We ran r2SCAN+U+rVV10 on CaO3 (Aea2) and found that its compression modulus is 85 GPa. We ran r2SCAN+U+rVV10 on BaCu(CO3)F2 (Pbcm) and found that its compression modulus is 78 GPa. We ran r²SCAN on Tc2Ge (I4/mmm) and found that its compression modulus is 267 GPa. When LiPd2Sb (Fm-3m) is calculated with r2SCAN+rVV10, the compression modulus is 123 GPa. When Pt3Al (Pm-3m) is calculated with r²SCAN, the compression modulus is 248 GPa. We ran r2SCAN+rVV10 on YInTe2 (R-3m) and found that its compression modulus is 33 GPa. We ran r2SCAN+rVV10 on ScGeTe3 (P21/m) and found that its compression modulus is 30 GPa. When tetradymite-type Sb2Te2Se (R-3m) is calculated with r2SCAN+D4, the compression modulus is 28 GPa. Experiment gives it a bulk modulus of 44 GPa (powder, high-pressure X-ray diffraction). When MgMn6O12 (Cc) is calculated with r²SCAN, the compression modulus is 126 GPa. When MgSn2O5 (Cmcm) is calculated with r2SCAN+rVV10, the compression modulus is 156 GPa. When Mg2Zn3Al (R-3m) is calculated with r²SCAN, the compression modulus is 72 GPa. When Hg2SiTe4 (I-4) is calculated with r2SCAN+rVV10, the compression modulus is 34 GPa. When D019 WIr3 (P63/mmc) is calculated with r²SCAN, the compression modulus is 382 GPa. When Ti3C2 (P-3m1) is calculated with r²SCAN, the compression modulus is 165 GPa. When TbRhIn (P-62m) is calculated with r²SCAN, the compression modulus is 107 GPa. We ran r2SCAN+rVV10 on SrB2O4 (Pbcn) and found that its compression modulus is 79 GPa. We ran r2SCAN+rVV10 on Mg2Zr5O12 (P-1) and found that its compression modulus is 189 GPa. When NaPr3Ge4O13 (P-1) is calculated with r²SCAN, the compression modulus is 102 GPa. When GdInO3 (Pnma) is calculated with r²SCAN, the compression modulus is 165 GPa. We ran r²SCAN on ScGaO3 (C2/m) and found that its compression modulus is 161 GPa. We ran r²SCAN on LiInGeO4 (Pnma) and found that its compression modulus is 104 GPa. When CdSnSbAs (Cc) is calculated with r2SCAN+rVV10, the compression modulus is 51 GPa. When Ba3ZnGa (Cmcm) is calculated with r2SCAN+rVV10, the compression modulus is 17 GPa. We ran r²SCAN on ScTi2W (P4/mmm) (non-spin-polarized) and found that its compression modulus is 111 GPa. We ran r²SCAN on Mg2Co3AlS8 (R-3m) and found that its compression modulus is 100 GPa. When NaZn4As3 (R-3m) is calculated with r2SCAN+rVV10, the compression modulus is 52 GPa. We ran r²SCAN on Fe2Pd5 (I4/mmm) and found that its compression modulus is 179 GPa. When Cu3PSe2S2 (C2) is calculated with r²SCAN, the compression modulus is 80 GPa. We ran r²SCAN on Cu2MgSiTe4 (I-42m) and found that its compression modulus is 52 GPa. When Heusler HoCu2In is calculated with PBEsol, the compression modulus is 101 GPa. When Ca2Ti3O8 (C2/m) is calculated with r2SCAN+rVV10, the compression modulus is 144 GPa. We ran r²SCAN on Au8GeS6 (Pna21) and found that its compression modulus is 27 GPa.